crystal  space group  system  method  remark  result  experiment
ferberite (ferrous tungstate)  P2/c  biaxially strained by +2.25% in the (001) plane  DFT-PBEsol  -  atomic volume 11.1 Å³ per atom  unstrained FeWO4 (P2/c): volume = 11.31 Å³/atom (diffraction)
monoclinic KLiZnO2  C2/m  under uniaxial strain of +3.6% in the [001] direction  DFT-PBEsol  -  atomic volume 12.9 Å³ per atom  -
triclinic CoGe2F6  P-1  cell parameters taken from CrGe2F6  DFT-HSE06  -  total magnetic moment per atom 0.33 μ_B/atom  -
η-AuSn4  Ccce  -  DFT-r2SCAN  -  atomic volume 25.5 Å³ per atom  AuSn4 (Aea2): volume = 24.84 Å³/atom (diffraction)
rhombohedral ZrNb3Fe  R3m  -  DFT-HSE06  -  N(E) within ~0.2 eV of EF 0.806 states/eV per atom  -
orthorhombic SrCo3B  Imma  -  HISS  doubtful: it relaxed to a cell whose proportions differ from the given one's by over 8%  atomic volume 17.2 Å³ per atom  -
cubic Li3NbO4 (trilithium niobate)  I-43m  -  GW (G₀W₀@r²SCAN)  -  strong-absorption onset (α = 10 μm⁻¹) 6.703 eV; 589 nm reflectivity 10.09 %; refractive index at 589 nm 1.931; extinction coefficient at 589 nm 0.000; refractive index at 193 nm 2.572; extinction coefficient at 193 nm 0.028  -
tetragonal Cu2CdSnTe4  I-42m  under uniaxial strain of +2% in the [110] direction  DFT-r2SCAN  -  total energy per atom referenced to zero strain 2.075 meV/atom; uniaxial stress (+ tensile, − compressive) 1.119 GPa  -
RbKCl2F12  R-3  +2% biaxial strain in the (11-20) plane  DFT-r2SCAN  -  total energy per atom referenced to zero strain 0.415 meV/atom; average in-plane normal stress (+ tensile, − compressive) 0.768 GPa  -
triclinic Sc2Ta2BC2  P1  cell parameters taken from Sc2Mo2BC2  OFR2  -  N(E) within ~0.4 eV of EF 0.450 states/eV per atom  -
B2 uranium monobismuthide  -  -  WC  -  computed band gap 0.00 eV  -
1T-TiTe2  P-3m1  +0.5% uniaxial strain along [11-20]  HSE06+D3(BJ)  -  atomic volume 24.5 Å³ per atom  unstrained TiTe2 (P-3m1): volume = 26.76 Å³/atom (diffraction)
monoclinic Cu4LiAl  C2/m  ε = +2% along [001], all other strain components zero  DFT-HSE06  -  N(E) within ~0.2 eV of EF 0.243 states/eV per atom  -
hexagonal Ni3Sn  -  -  DFT-HSE06  -  N(E) within ~0.2 eV of EF 0.309 states/eV per atom  -
HfSiO4  I41/amd  -1% uniaxial strain along [001]  DFT-PBEsol  -  atomic volume 10.8 Å³ per atom  unstrained HfSiO4 (I41/amd): volume = 10.73 Å³/atom (diffraction)
tetragonal KLaTi2O6  P4/mmm  -  DFT-PBEsol  -  E_form -3.19 eV atom⁻¹  -